Calculated properties

| formula | space group | case | functional | remark | result | observed |
|---|---|---|---|---|---|---|
| Mn4Pt3 | R3, no. 146 | under 10 GPa pressure | HSE | not the ground state | calculated band gap 0.0 eV | - |
| C3H3BrN2O3 | P21/m | +1% biaxial strain in the (001) plane, other dimensions held | rVV10 | - | average electron effective mass 4.43 m0 | - |
| Na2SiMoN4 | I-4, no. 82 | +3% isotropic strain within the (001) plane | AM05 | doubtful | directionally averaged hole effective mass (harmonic mean) 1.695 m0 | - |
| ordered Si0.5Sn0.5 | I-4, no. 82 | +0.8% isotropic strain within the (001) plane | M05-2X | - | calculated band gap 2.6 eV | - |
| C8H18N2O4 | C2/m, no. 12 | under 1.5 GPa pressure | r2SCAN+D3(BJ) | doubtful: two programs disagree under rVV10 | unit cell dimension b 6.456 angstrom | C8H18N2O4 (C2/m): a = 13.17, b = 7.182, c = 5.798 Å (single crystal, 298 K, single-crystal X-ray diffraction, on the paper's own axes) |
| Ga2BN3 | Imm2, no. 44 | under 7.5 GPa pressure | revTPSS | - | average electron effective mass 0.28 m0 | - |
| AlMn4W | F-43m, no. 216 | - | r²SCAN | doubtful | net magnetic moment μ 0.9 μ_B/atom | - |
| CdCuZn2Se4 | I-42m | - | PET-OMat-S (machine-learned potential) | - | cell volume per atom 24 Å^3/atom | - |
| Fe2Y4Cd3 | P2/m, no. 10 | - | MACE-MPA-0 (machine-learned potential) | - | E_f -0.2 eV/atom | - |
| Ni3FeMn4 | Pmmm, no. 47 | +1% uniaxial deformation along [010] | SevenNet-0 (machine-learned potential) | - | E_strain 0.575 meV/atom; uniaxial tensile stress (negative in compression) 1.543 GPa | - |
| Mo2RhAl | P4/mmm | - | r²SCAN | - | elastic stiffness constant C13 186.0 GPa; elastic stiffness constant C33 281.8 GPa; elastic stiffness constant C44 155.1 GPa; polycrystalline Poisson's ratio ν (Hill average) 0.310; polycrystalline longitudinal sound velocity 6.341 km s⁻¹; S-wave velocity of the polycrystalline material 3.326 km s⁻¹ | - |
| K2NiH4 | I4/mmm | on the lattice of Rb2NiH4 | GGA-PBEsol | - | Hill shear modulus 6.66 GPa; isotropic Young's modulus in the Voigt–Reuss–Hill (VRH) scheme 16.08 GPa; elastic stiffness constant C11 19.00 GPa; elastic stiffness constant C12 5.10 GPa; elastic stiffness constant C13 2.23 GPa | - |